## Ag2P2O7 (#12)
HSE06 results
calculated electronic band gap: 0.53 eV

## scheelite-type sodium bismuth tungstate (#82)
r²SCAN0 results
calculated electronic band gap: 5.35 eV
lab value: NaBiW2O8 (alloy, I41/a): band gap = 3.47 eV (optical absorption)

## Li2KCsS2 (#99), on the lattice of CsKLi2Se2
TASK results
calculated electronic band gap: 5.04 eV

## InSr3O (#221), -1% biaxial strain in the (001) plane
HSE03 results
calculated electronic band gap: 0.00 eV

## Ga3InSc2N6 (#164), on the lattice of Sc2InAl3N6
r²SCANh results
calculated electronic band gap: 2.64 eV

## Ag2Au4La (#139)
r²SCAN+SOC results
calculated electronic band gap: 0.00 eV

## CrNb5 (#65), -1.2% biaxial strain in the (010) plane
HSE06 results
calculated electronic band gap: 0.00 eV

## LiNa2As (#194)
vdW-DF3-opt1 results
calculated electronic band gap: 0.51 eV

## Cs2KNaOI2 (Immm), +2.4% biaxial strain in the (001) plane
HSE06 results
calculated electronic band gap: 2.66 eV

## alpha-quartz silicon dioxide, +1.5% uniaxial strain along [0001]
SOGGA11-X results
calculated electronic band gap: 9.58 eV
lab value: unstrained SiO2 (quartz, P3121): band gap = 9.0 eV (approximate)

## ZnMgK2STe2 (#8)
LDA results
calculated electronic band gap: 2.07 eV

## Pt3Sb (#194)
HSE06 results
calculated electronic band gap: 0.00 eV

## hexagonal Co2Ge (P63/mmc)
r2SCAN results
calculated electronic band gap: 0.00 eV
lab value: band gap = 0 eV (hexagonal, metallic, no gap)

## Pt3Hg2 (P-3m1)
AM05 results
calculated electronic band gap: 0.00 eV

## zinc telluride
SOGGA11-X results
calculated electronic band gap: 3.95 eV
lab value: band gap = 2.2 eV (approximate)

## Sr2BaSb2 (#164)
PBEsol results
calculated electronic band gap: 0.39 eV